Within r²SCAN, MgHCl [P4/nmm] is found to have a volume of 14.6 A^3/atom.

Na2CuAs [Cmcm] was studied in r²SCAN, where its volume equals 20.8 A^3/atom.

BaSnH [Cmcm] was studied in r²SCAN, where its volume equals 27.4 A^3/atom.

CuTi4N3 [P6_3/mmc] was studied in r²SCAN, where its volume equals 10.9 A^3/atom.

Y2GeBr2 [R-3m] was studied in r2SCAN+D4, where its volume equals 29.1 A^3/atom.

Experiment gives Zn2SiO4 (R-3) a volume of 12.52 Å³/atom (diffraction). Within HSE, Zn2SiO4 [I-42m] is found to have a volume of 12.4 A^3/atom.

Rb2As3 [Fmmm] was studied in r²SCAN, where its volume equals 35.8 A^3/atom.

La3Ni2Ge2P [R-3m] was studied in r²SCAN, where its volume equals 22.9 A^3/atom.